Simulation summary

With LDA, we obtain for fluorite-type lutetium dihydride a volume per atom of 9.9 Å³ per atom. In the lab, it shows a volume of 10.62 Å³/atom (diffraction).

Calculations on CrFe2 (Fmmm) with SevenNet-l3i5 (machine-learned potential) (remark: doubtful: it relaxed to a cell whose proportions differ from the given one's by over 8%) yield a volume per atom of 11.2 Å³ per atom.

Calculations on Co2PdNi2 (R-3m) (+1% biaxial strain in the (0001) plane) with PBEsol yield a volume per atom of 11.6 Å³ per atom.

With PBE, we obtain for LiFe6SnGe3 (R3m) (-1.6% biaxial strain in the (0001) plane) a volume per atom of 13.5 Å³ per atom.

With PBE, we obtain for Au$_{2}$GaAl$_{3}$ (Pmmm) (pressure: 9 GPa) a volume per atom of 17.7 Å³ per atom.

With GFN1-xTB (tight binding), we obtain for SnSi$_{2}$ (Imma) a volume per atom of 24.7 Å³ per atom.

With SevenNet-0 (machine-learned potential), we obtain for ZnGeAl (P4mm) (remark: doubtful: it relaxed to a cell whose proportions differ from the given one's by over 8%) a volume per atom of 18.6 Å³ per atom.

Calculations on Al$_{3}$As$_{2}$Sb (P3m1) with PBEsol yield a volume per atom of 25.0 Å³ per atom.

Calculations on Al2AsSb (P3m1) (-1% biaxial strain in the (0001) plane) with PET-OMat-S (machine-learned potential) yield a volume per atom of 26.4 Å³ per atom.

With PBEsol, we obtain for SrCa$_{2}$F$_{6}$ (P$\bar{3}$m1) (-1.2% equibiaxial strain in (0001)) a volume per atom of 14.0 Å³ per atom.

Calculations on Ge$_{5}$Si$_{7}$ (Cm) (-1% equibiaxial strain in (001)) with PBEsol yield a volume per atom of 21.0 Å³ per atom.

Calculations on CdSn2Se2Te (C2) (C2 order with 50% unlike pairs) with PBEsol yield a volume per atom of 26.6 Å³ per atom.